Computed values

Within r2SCAN, β-V4As3 is found to have a maximum local moment m_max of 1.68 μ_B, a magnetization of 0.00 T and an absolute value of the spin polarization at EF of 0.00 %. Within r2SCAN, Co2MnGe (Fm-3m) is found to have an atomic volume of 11.5 A^3/atom. The (30-2) surface of Sc2Zr3Ge4 (P21/c) was studied in PBEsol, where its surface energy equals 1.69 J m-2. A dilute Pr solute in Hf4ZrN5 (I4/m) was studied in r2SCAN, where its heat of solution of praseodymium on the zirconium sublattice equals -0.34 eV, its enthalpy of solution of Pr substituting for Zr at the solubility limit equals 1.19 eV and its misfit volume of substitutional praseodymium on the zirconium sublattice equals 9.0 Å3. Within r2SCAN, Hf36CoSi17C18 (Amm2) is found to have an atomic volume of 15.5 A^3/atom. Within r2SCAN, dihafnium nitride (Hf2N) (P42/mnm) is found to have an equilibrium crystal shape (ECS) elongation of 1.04, a degree of flatness of the equilibrium particle shape of 1, a relative area of the most exposed facet family in the Wulff construction of 49 %, an average surface energy of the equilibrium crystal shape of 2.22 J m-2, a ΔEf (5 nm particle) of -1.078 eV per atom and a degree of sphericity of the equilibrium crystal habit of 0.94. Within r²SCANh, As1 Nd1 Te1 (Pnma) is found to have a calculated density of 7.02 g/cm^3 and an energy relative to competing phases of -56 meV atom⁻¹. Fe1 Mg6 O8 (Fm-3m) was studied in HSE06, where its computed min. direct gap equals 1.55 eV. zinc-blende GaAs (F-43m) was studied in HSE06, where its computed min. direct gap equals 1.36 eV and its bandgap calculated with spin–orbit coupling (SOC) equals 1.24 eV. In experiments on it, the band gap is 1.42 eV (zincblende, 300 K, spectroscopic ellipsometry) and the band gap is 1.42 eV (cubic, direct). Within r²SCAN, against HSE06's band edges, titanium-site rhodium in defect spinel Zn2Ti3O8 is found to have a donor ionisation energy (EC − ED) of 2.63 eV, an acceptor charge transition level referenced to the VBM of 2.37 eV, a min(ET − EV, EC − ET) for the deepest defect level of 2.04 eV, a defect emission peak energy of 1.64 eV and a classical carrier capture barrier ΔEb of 0.92 eV. A (111)-oriented surface of Ga3 Pt5 (Cmmm) was studied in RPA, on RPBE's structures, where its RPA adsorption energy of CO equals -1.38 eV. Cl2 Cs1 K1 O8 (R-3m) was studied in HSE06, where its computed VBM–CBM gap equals 7.88 eV. Within r²SCAN+rVV10, olivine LiMgAsO4 is found to have an atomic volume of 10.6 A^3/atom. Br2 F2 Sn1 (C2/c) was studied in r²SCAN+rVV10, where its atomic volume equals 24.2 A^3/atom. Within r2SCAN, As2 Ni1 Rb2 (Cmcm) is found to have an atomic volume of 29.0 A^3/atom. Within r²SCAN+rVV10, Ge2 Ni11 Te4 (P4mm) is found to have a calculated density of 8.45 g/cm^3, an energy relative to competing phases of 22 meV atom⁻¹, a cohesion energy of 4.46 eV per atom and a DOS at the Fermi level of 0.51 per eV per atom. Within HSE06, Ge1 Mg1 O6 Te1 (P312) is found to have a computed min. direct gap of 4.99 eV, a bandgap calculated with spin–orbit coupling (SOC) of 4.86 eV, a calculated density of 5.47 g/cm^3 and an energy relative to competing phases of -9 meV atom⁻¹. SrCaSn (Pnma) (against: InP) was studied in G0W0@r²SCAN, where its computed Eg^QP (G₀W₀) equals 0.76 eV. Within r2SCAN, a (111)-oriented surface of Cu1 Si1 Zr1 (Pnma) is found to have a surface energy of 2.13 J m-2. Within the study of doping limits (r²SCAN, against HSE06's band edges), Al2 S6 Zn3 (R3) is found to have an n-type doping limit below the conduction band minimum of 1.04 eV, a Fermi-level limit for hole doping, measured upward from the top of the valence band of 0.99 eV and a higher of the two doping limits, each measured into the gap from its band edge of 1.04 eV. Cd2 Ge1 P4 Si1 (I-4) was studied in a search for surface states (r²SCAN) (remark: may differ on a face or cut of like energy), where its computed Eg(surface, semilocal) equals 1.09 eV. Within r2SCAN, a (0001)-oriented surface of Au1 In3 Pd5 (P63/mcm) is found to have a surface energy of 1.16 J m-2. Hf2ZrC2 (R-3m) was studied in r2SCAN, where its computed VBM–CBM gap equals 0.00 eV. Within PBEsol, a (110)-oriented surface of platinum digermanide (PtGe2) (Pnnm) is found to have a work function of 4.39 eV.